DFT results

Within r2SCAN meta-GGA, Ba10O in P-4 (no spin) is found to have a mean atomic volume of 63 Å³ per atom. Within r2SCAN meta-GGA, CrScB3 in Cmcm is found to have a mean atomic volume of 10 Å³ per atom. Within DFT (PBE), L10 NiCo in P4/mmm is found to have a mean atomic volume of 11 Å³ per atom. Within r2SCAN meta-GGA, CaSi2B2O8 in P21/c is found to have a mean atomic volume of 11 Å³ per atom. In the lab, CaSi2B2O8 (Pnma) shows a volume of 10.46 Å³/atom (diffraction). Within r2SCAN meta-GGA, Hf2Ni3Be in P63/mmc is found to have a mean atomic volume of 13 Å³ per atom. Sr3Ge2O7 in I4/mmm (no spin) was studied in r2SCAN meta-GGA, where its mean atomic volume equals 12 Å³ per atom. Within r2SCAN meta-GGA, ScYB4 in P6/mmm is found to have a mean atomic volume of 11 Å³ per atom. TbBi2O4I in P4/mmm was studied in r2SCAN+rVV10, where its mean atomic volume equals 18 Å³ per atom. Measurements on it find a volume of 18.33 Å³/atom (diffraction). Within r2SCAN+rVV10, barium hexafluorophosphate (Ba(PF6)2) in P-3m1 is found to have a mean atomic volume of 13 Å³ per atom. Within r2SCAN+U, FePdCl4 in C2/c is found to have a mean atomic volume of 23 Å³ per atom. NpCsO4 in Cmcm was studied in DFT (PBE), where its mean atomic volume equals 21 Å³ per atom. Within r2SCAN+rVV10, CsCoP in P4/nmm is found to have a mean atomic volume of 29 Å³ per atom.